DFT results

Calculations on S_O (site 2 of 5) in VY2O5 in C2/c, monoclinic (1 in every 20 substituted) with HISS yield a calculated widest gap near the Fermi level of 3.756 eV, a calculated gap between filled and empty levels of 3.756 eV, a net spin moment of the cell of 4 μB and a largest spin moment on one atom of 0.781 μB.

Calculations on BaAs2O6 in C2/c with HSEsol yield a calculated widest gap near the Fermi level of 5.210 eV and a calculated gap between filled and empty levels of 5.210 eV.

With PBE0, we obtain for ordered Sn0.2Si0.8 in I-4m2, tetragonal a calculated widest gap near the Fermi level of 1.133 eV and a calculated gap between filled and empty levels of 1.133 eV.

With RS-DDH, we obtain for Se_i^{×} in ordered WSe1.5Te0.5 in P-6m2, hexagonal (48-atom host supercell) a calculated widest gap near the Fermi level of 0.940 eV and a calculated gap between filled and empty levels of 0.940 eV.

Calculations on Ge_B in AlLi2BS4 in I-4, tetragonal (1 in every 8 substituted) with HSEsol yield a calculated widest gap near the Fermi level of 2.554 eV, a calculated gap between filled and empty levels of 0.886 eV, a net spin moment of the cell of 1 μB and a largest spin moment on one atom of 0.202 μB.

Calculations on Sn substituting for Ta in Ba4Ta2O9 in P63/m (1 in 4) with r2SCAN yield a calculated widest gap near the Fermi level of 4.349 eV and a calculated gap between filled and empty levels of 0.000 eV.

Calculations on Te substituting for I (site 2 of 5) in Y6NiI10 in P-1 (10% Te) with r2SCAN yield a calculated widest gap near the Fermi level of 1.064 eV and a calculated gap between filled and empty levels of 0.382 eV.

In the lab, MgCu2SiS4 (Pmn21) shows a band gap of 3.2 eV (orthorhombic). With DD-RSH-CAM, we obtain for MgCu2SiS4 in Pmn21 a calculated widest gap near the Fermi level of 3.804 eV and a calculated gap between filled and empty levels of 3.804 eV.

As measured, SiTe (amorphous) has an optical gap of 1.24 eV (mobility edge to mobility edge transition, pump-probe reflectivity). With DD-RSH-CAM, we obtain for SiTe in Cmc2_1, orthorhombic a calculated widest gap near the Fermi level of 1.045 eV and a calculated gap between filled and empty levels of 1.045 eV.

Calculations on P substituting for N (next to 1 N) in BaWN3 in C2/m (1 in 18) with GW (G₀W₀@r2SCAN) yield a calculated widest gap near the Fermi level of 1.899 eV and a calculated gap between filled and empty levels of 1.899 eV.

With HSE06, we obtain for Va_S^{×} (next to 1 Ti and 2 Zr) in a sheet of ordered Zr0.75Ti0.25S2 (36-atom host supercell) (remark: doubtful: a hybrid seldom loses a moment, so this one has probably kept a false state from its start) a calculated widest gap near the Fermi level of 1.289 eV, a calculated gap between filled and empty levels of 1.289 eV, a net spin moment of the cell of 0.000 μB and a largest spin moment on one atom of 0.719 μB.

With PBEsol, we obtain for CsGaH4 in Pnma a calculated widest gap near the Fermi level of 4.698 eV and a calculated gap between filled and empty levels of 4.698 eV.

Calculations on Va_S^{×} (site 3 of 6) in PtZrHfS6 in P3m1, trigonal (36-atom host supercell) with DD-RSH-CAM (remark: doubtful: the moment doesn't fit the electron count, so bands are partly filled on this k-mesh) yield a calculated widest gap near the Fermi level of 0.357 eV, a calculated gap between filled and empty levels of 0.000 eV, a net spin moment of the cell of 1.5 μB and a largest spin moment on one atom of 0.165 μB.

In the lab, ZrSe3 (P21/m) shows an optical gap of 1.1 eV (for indirect transitions, at room temperature, from a Tauc plot of absorption, on a single crystal). With LDA, we obtain for ZrSe3 in P21/m a calculated widest gap near the Fermi level of 0.311 eV and a calculated gap between filled and empty levels of 0.311 eV.

Calculations on H_i^{×} in Ca6S5 in C2/m, monoclinic (33-atom host supercell) with PBEsol+D3(BJ) yield a calculated widest gap near the Fermi level of 2.128 eV and a calculated gap between filled and empty levels of 0.000 eV.

With DD-RSH-CAM, we obtain for CaB2SiO6 in R-3, rhombohedral a calculated widest gap near the Fermi level of 10.20 eV and a calculated gap between filled and empty levels of 10.20 eV.

Calculations on ZnCdMgTe3 in Imm2, orthorhombic with M11-L yield a calculated widest gap near the Fermi level of 2.265 eV and a calculated gap between filled and empty levels of 2.265 eV.

With LAK, we obtain for TiCa6O8 in Fm-3m, cubic a calculated widest gap near the Fermi level of 4.152 eV and a calculated gap between filled and empty levels of 4.152 eV.

With HSE06, we obtain for Ru substituting for Co in TaCoGe in F-43m (1 in 8) a calculated widest gap near the Fermi level of 1.271 eV and a calculated gap between filled and empty levels of 0.000 eV.

When undoped GaAgSe2 (chalcopyrite, I-42d) is measured, the band gap is 1.85 eV. With DSH, we obtain for Ge_Se in chalcopyrite GaAgSe2 in I-42d, tetragonal (6.25% Ge doping) a calculated widest gap near the Fermi level of 1.128 eV and a calculated gap between filled and empty levels of 1.128 eV.

With r2SCAN+D3(BJ), we obtain for Cu3NbSeTe3 in R3m a calculated widest gap near the Fermi level of 1.032 eV and a calculated gap between filled and empty levels of 1.032 eV.

With r2SCAN, we obtain for Va_Mg^{×} (site 1 of 2) in ZnCdMg2O4 in P4/mmm, tetragonal (32-atom host supercell) (remark: doubtful: the moment doesn't fit the electron count, so bands are partly filled on this k-mesh) a calculated widest gap near the Fermi level of 1.640 eV and a calculated gap between filled and empty levels of 0.000 eV.

With HSE12s, we obtain for Ti_S^{×} (4-fold site) in a sheet of TiS3 (32-atom host supercell) a calculated widest gap near the Fermi level of 0.804 eV, a calculated gap between filled and empty levels of 0.804 eV, a net spin moment of the cell of 2 μB and a largest spin moment on one atom of 0.789 μB.

With HSE12, we obtain for ordered BaSe0.25Te0.75 in Pmmm, orthorhombic a calculated widest gap near the Fermi level of 2.593 eV and a calculated gap between filled and empty levels of 2.593 eV.